Calculated properties

Within HSE03, Rh substituting for Zn in ZnTe (1/16 substitution) (remark: doubtful) is found to have a calculated widest gap near the Fermi level of 0.984 eV. In the lab, undoped ZnTe (F-43m) shows a band gap of 2.26 eV (bulk).
Within HSE06+D3(BJ), a neutral Se-on-S antisite defect in monoclinic MoW₃S₂Se₆ in Cm (24 atoms per supercell) is found to have a calculated widest gap near the Fermi level of 1.424 eV and a calculated gap between filled and empty levels of 1.424 eV.
Within DFT-r2SCAN, As substituting for Sb in rhombohedral AgFr₅Sb₂ in R-3m (1/8 substitution) is found to have a calculated widest gap near the Fermi level of 0.588 eV and a calculated gap between filled and empty levels of 0.588 eV.
Within DFT (LDA), Ca substituting for Y (site 2 of 2) in hexagonal InYO₃ in P6₃cm (1/6 substitution) is found to have a calculated widest gap near the Fermi level of 2.075 eV and a calculated gap between filled and empty levels of 0.000 eV. Experiment gives undoped InYO3 (P63cm) a band gap of 3.8 eV (powder, diffuse reflectance edge).